Band gap: calculated and measured

K2ZnS2 (Ibam)
- experiment: 3.9 eV (powder, diffuse reflectance)
- calculated, DD-RSH-CAM: 4.88 eV
- calculated, HSE: 3.82 eV
- calculated, r²SCAN: 3.29 eV
- calculated, HSEsol: 3.78 eV
- calculated, TM: 2.85 eV
- calculated, optB86b-vdW: 2.62 eV
- calculated, GGA-PBEsol: 2.70 eV
- calculated, r2SCAN+D4: 3.22 eV

Ag2In2SiSe6 (Cc)
- experiment: 1.68 eV (300 K, optical absorption edge)
- calculated, DD-RSH-CAM with spin-orbit coupling: 1.81 eV
- calculated, G0W0 with spin-orbit coupling: 1.57 eV
- calculated, r2SCAN+rVV10: 0.85 eV
- calculated, HSE: 1.42 eV

delafossite CuRhO2 (R-3m)
- experiment: 1.9 eV (optical gap, roughly, at an unstated temperature, by diffuse reflectance, on a powder)
- calculated, HSE: 2.25 eV
- calculated, GW (G0W0 from PBE): 1.41 eV
- calculated, GGA-PBEsol: 0.64 eV
- calculated, RPBE: 0.72 eV
- calculated, an optimally tuned hybrid with spin-orbit coupling: 2.30 eV
- calculated, r2SCAN+rVV10: 0.99 eV
- calculated, r²SCAN: 0.99 eV
- calculated, LDA: 0.66 eV

CaSnO3 (Pnma)
- experiment: 4.44 eV (optical gap, at an unstated temperature)
- experiment: 4.6 eV (powder, diffuse reflectance)
- experiment: 4.4 eV (powder, diffuse reflectance)
- calculated, GW (G0W0 from r2SCAN): 4.78 eV
- calculated, B3LYP: 4.22 eV
- calculated, GGA-PBE: 2.35 eV
- calculated, PBE0: 4.97 eV
- calculated, DD-r2SCANH with spin-orbit coupling: 5.39 eV
- calculated, r2SCAN+rVV10, corrected for spin-orbit coupling: 3.31 eV
- calculated, RPBE: 2.19 eV
- calculated, HSE06+D3: 4.50 eV